Computed values

ScMn₂ in Cmcm, #63 by r²SCAN -> bulk modulus 66 GPa
KAgCO3 in Ibca by r²SCAN -> volume 14.3 Å³ per atom [experiment: volume = 14.58 Å³/atom (293 K, diffraction)]
Sr₄TiN₄ (101) surface in P1̄, #2 by r²SCAN -> surface energy 0.88 J/m²
Nd₄Ni₃Ga in Pmm2, #25 by r²SCAN -> shear modulus 16 GPa, Young's modulus 45 GPa